Calculated properties

We ran GGA-PBE on Sr$_2$ZrSnO$_6$ [P4/mbm, no. 127] and found that its calculated band gap is 2.66 eV.
We ran DFT-LDA on B1 iron(II) oxide and found that its calculated band gap is 0.00 eV.
In the lab, Bi (phase not stated) shows a band gap of 0.8 eV (monolayer, planar honeycomb bonded to SiC(0001), topologically nontrivial gap). We ran GGA-PBEsol on Bi-IV [Cmce] (+1.6% biaxial strain in the (001) plane, other dimensions held) and found that its calculated band gap is 0.00 eV.
When SiCO$_4$ [C222$_1$, no. 20] (at 10 GPa) is calculated with GGA-PBE, the calculated band gap is 6.80 eV.
When a nanosheet of CdGeBr$_6$ is calculated with r²SCAN, the calculated band gap is 1.92 eV.
We ran HSE06@PBE on a sheet of GeTe and found that its calculated band gap is 0.87 eV.
We ran HSE06@PBE on TaNbO5 [Pmn21] (-1.5% biaxial strain in the (001) plane) and found that its calculated band gap is 3.91 eV.
We ran GGA-PBEsol on InAlO$_3$ [R3c, no. 161] (on the lattice of InGaO3) and found that its calculated band gap is 1.84 eV.
When In2Ga3Al3N8 [Pm] (+2.25% shear strain between [001] and [010]) is calculated with HSE06@PBE, the calculated band gap is 2.09 eV.
We ran r²SCAN on Pb$_2$HfSnO$_6$ [Pmm2, no. 25] and found that its calculated band gap is 2.83 eV.
Measurements on unstrained CuCl (F-43m) find a band gap of 3.4 eV (direct). We ran GFN1-xTB (tight binding) on β-copper(I) chloride (-1.5% biaxial strain in the (0001) plane) and found that its calculated band gap is 1.77 eV.
Experiment gives Pb2SnSe3 (alloy, Fm-3m) a band gap of 0.1 eV (film, doped, 2 K, infrared Landau-level magneto-spectroscopy). We ran r²SCAN on Pb$_2$SnSe$_3$ [Immm, no. 71] and found that its calculated band gap is 0.19 eV.
In experiments on unstrained Cu2ZnSiTe4 (stannite, I-42m), the band gap is 1.47 eV (300 K, direct). When stannite-type Cu$_2$ZnSiTe$_4$ (on the lattice of Cu2CdSiTe4) is calculated with r2SCAN+D3(BJ), the calculated band gap is 0.41 eV.
We ran r²SCAN on AlBAs$_2$ [R3m, no. 160] and found that its calculated band gap is 0.83 eV.
We ran r2SCAN+D4 on RbKCa$_2$F$_6$ [Fm$\bar{3}$m, no. 225] (+3% uniaxial strain along [001], other dimensions held) and found that its calculated band gap is 7.06 eV.
When Ca2MgZn3O6 [R3] (-3% biaxial strain in the (0001) plane, other dimensions held) is calculated with GGA-PBEsol, the calculated band gap is 1.76 eV.
When orthorhombic zinc silicon nitride (-1% biaxial strain in the (010) plane) is calculated with HSE06@PBE, the calculated band gap is 4.75 eV.
We ran HSE06@PBE on ordered Ge$_{0.25}$Si$_{0.75}$ [R3m, no. 160] and found that its calculated band gap is 1.07 eV.
When ordered Ge$_{0.125}$Si$_{0.875}$C [R3m, no. 160] is calculated with GGA-PBE, the calculated band gap is 1.14 eV.
When rubidium auride (RbAu) [Pm$\bar{3}$m, no. 221] (+2.25% biaxial strain in the (001) plane, other dimensions held) is calculated with revPBE+D3(BJ), the calculated band gap is 0.60 eV.
We ran revPBE on WMo3N4 [P-6m2] and found that its calculated band gap is 0.00 eV.
As measured, PbCl2 (Pnma) has a band gap of 4.86 eV (probably a direct gap, at an unstated temperature, from optical spectra, on microcrystals embedded in NaCl). We ran HSE on lead chloride (PbCl$_2$) [Fm$\bar{3}$m, no. 225] (+1.5% uniaxial strain along [110]) and found that its calculated band gap is 4.36 eV.
We ran PBE0@PBE on ordered Ge$_{0.5}$Si$_{0.5}$O$_2$ [Cmmm, no. 65] (+3% biaxial strain in the (001) plane) and found that its calculated band gap is 5.43 eV.
Experimentally, MgSiO3 (enstatite, Pbca) has a band gap of 8.8 eV (300 K, normal-incidence specular reflectance). We ran HSE03 on magnesium metasilicate ilmenite and found that its calculated band gap is 8.04 eV.